At the PBEsol level, Y4CGa2 (I4/mmm) shows a heat of formation of -0.49 eV per atom. According to r²SCAN, α-Ta2C (No. 164) (-4.5% biaxial strain in the (10-10) plane) has a cell volume per atom of 13.1 Å³ per atom. As measured, unstrained Ta2C (P-3m1) has a volume of 13.77 Å³/atom (293 K, diffraction). At the r²SCAN+D3(BJ) level, W2Mo2S5Te3 (No. 156) shows an a-axis lattice constant of 3.296 Å, a c-axis length of 25.96 Å, a density of 7.497 g/cm3, a mean NN distance of 2.491 Å, a shortest W–neighbor distance in the first coordination shell of 2.417 Å and a distance from tungsten to the furthest atom in its first coordination sphere of 2.704 Å. According to r²SCAN+SOC, Nb2PtAl3 (No. 166) has a computed band gap Eg of 0.00 eV. According to r²SCAN, Cs2NaVClF5 (No. 107) (spins ferromagnetic) has a magnetic moment of 0.20 μB/atom. At the r²SCAN level, Nb2Mo2CN3 (No. 156) (at 3 GPa) shows a density of electronic states g(E) within roughly 0.2 eV on either side of the Fermi level of 0.366 states/eV per atom. At the HSE06+D3 level, AsS2 (No. 12) shows a computed band gap Eg of 1.52 eV. At the B3LYP level, delafossite AgScO2 (No. 166) shows a C33 of 328.1 GPa, a C44 of 16.38 GPa and a Poisson's ratio (Voigt–Reuss–Hill average) of 0.344.